DFT results

Calculations on cubic AgBiCl$_6$K$_2$ [Fm$\bar{3}$m] with HSE06 yield a calculated band gap of 2.71 eV. With r2SCAN, we obtain for monoclinic Fe$_2$LiMn$_3$S$_6$ [C2] a density of 3.25 g/cm³, a cohesive energy of 4.15 eV/atom and a states at Fermi level of 0.20 per eV per atom. Calculations on tetragonal Ba$_2$Fe$_2$Mn$_2$O$_9$Sr$_2$ [P4/mmm] with r2SCAN yield a calculated least direct gap of 0.47 eV. Calculations on tetragonal Ce$_2$In$_8$Pt [P4/mmm] with PBE yield a net moment of 0.00 μB/atom. Calculations on orthorhombic BaO$_2$Pt [Cmcm] with HSE06 yield an energy of formation of -1.70 eV/atom. Calculations on orthorhombic Ge$_3$HfMo$_4$ [Ima2] with PBE yield a calculated band gap of 0.00 eV. With r2SCAN+rVV10, we obtain for VS4 [P-1] (no spin) an energy of formation of -0.61 eV/atom. Calculations on tetragonal Bi$_2$BrO$_4$Yb [P4/mmm] with the Hubbard-I limit (on PBEsol, with multiplets scaled to measurement) yield a charge-transfer energy from the filled bands to the 4f shell of 3.6 eV and a valence of the lanthanide in the Hubbard-I limit of 3. With r2SCAN, we obtain for rhombohedral Hg$_3$O$_6$W [R$\bar{3}$] a volume of 30.5 Å³/atom. With r2SCAN, we obtain for rhombohedral Li$_2$MnO$_6$Re [R3] (remark: the magnetic order is undecided) a largest atomic moment of 3.82 μB, a magnetisation of 0.12 T and a lead of parallel spins over the best other order of -74.1 meV per magnetic atom. With r2SCAN+rVV10, we obtain for trigonal Cl$_2$La$_2$P [P$\bar{3}$m1] a net moment of 0.00 μB/atom. With HSE06, we obtain for zircon-type thorium germanate a calculated least direct gap of 5.99 eV. With the learned potential PET-MAD, at its own relaxed structure and not DFT's, we obtain for Hf3Ti2Os3 [P63/mcm] a volume in a learned potential, at its own relaxed structure of 17.25 Å³ per atom, a formation energy in a learned potential, at its own relaxed structures of -0.539 eV per atom and an energy above rivals in a learned potential, at its own relaxed structures of 81 meV per atom. Calculations on trigonal B$_{18}$Cl$_{24}$Lu$_8$O$_{27}$ [P31m] with r2SCAN+rVV10 yield a density of 3.48 g/cm³, an energy above competing phases of 42 meV/atom and a cohesive energy of 5.91 eV/atom. Calculations on rhombohedral bismuth scandate [R3c] with r2SCAN yield a net moment of 0.00 μB/atom. Calculations on tetragonal beryllium phosphide [P4$_2$/nmc] with r2SCAN yield a calculated least direct gap of 1.01 eV. With HSE06, we obtain for tetragonal BiO$_8$TaThTi [I$\bar{4}$] a net moment of 0.00 μB/atom. Calculations on erbium iron boride (ErFe2B2) [I4/mmm, no. 139] (non-spin-polarized) with PBE yield a volume of 11.9 Å³/atom. Measurements on ErFe2B2 (I4/mmm) find a volume of 11.60 Å³/atom (diffraction). With r2SCAN, we obtain for trigonal F$_6$LaRb$_3$ [P$\bar{3}$1c] a volume of 25.1 Å³/atom. With PBE, we obtain for monoclinic B$_6$La$_2$Ni$_5$Os$_2$ [C2/m] a net moment of 0.00 μB/atom. Calculations on cubic barium hexafluorohafnate [Fm$\bar{3}$m] with PBE0 yield a calculated least direct gap of 9.88 eV, a density of 3.65 g/cm³ and an energy above competing phases of -4 meV/atom. Calculations on orthorhombic Ba$_4$MgO$_5$ [Cmc2$_1$] with r2SCAN yield a density of 5.41 g/cm³, an energy above competing phases of 71 meV/atom and a cohesive energy of 5.14 eV/atom. Calculations on SnSe2 [Pnnm] with PBE yield a net moment of 0.00 μB/atom. Calculations on orthorhombic MnNiPt [Pnma] with PBE yield a volume of 13.3 Å³/atom. With r2SCAN, we obtain for tetragonal B$_2$Co$_5$MnSc$_2$ [P4/mbm] (remark: the magnetic order is undecided) a largest atomic moment of 3.40 μB, a magnetisation of 0.00 T, a size of the spin polarisation at Fermi level of 0.0 % and a lead of parallel spins over the best other order of -5 meV per magnetic atom. Calculations on Ba2Sr5I12 [P-3m1] with r2SCAN yield an energy of formation of -1.84 eV/atom. Calculations on tetragonal rhenium pentafluoride [I4/m] with r2SCAN yield a density of 5.57 g/cm³ and a cohesive energy of 4.28 eV/atom. With PBE, we obtain for PbNdO2I [Cmcm] (remark: 4f levels left out) a calculated least direct gap of 3.18 eV. With HSEsol, we obtain for Ba2CuO2Br [R-3m] a calculated band gap of 3.80 eV. With r2SCAN, we obtain for Ca2PtH4 [I4/mmm] a density of 5.45 g/cm³, an energy above competing phases of 2 meV/atom and a cohesive energy of 3.45 eV/atom. Calculations on triclinic BrCl$_2$Ni [P$\bar{1}$] with r2SCAN+rVV10 yield an energy of formation of -0.79 eV/atom. Calculations on tetragonal AsAu$_2$Cs [P4/nmm] with r2SCAN+rVV10 yield a net moment of 0.00 μB/atom.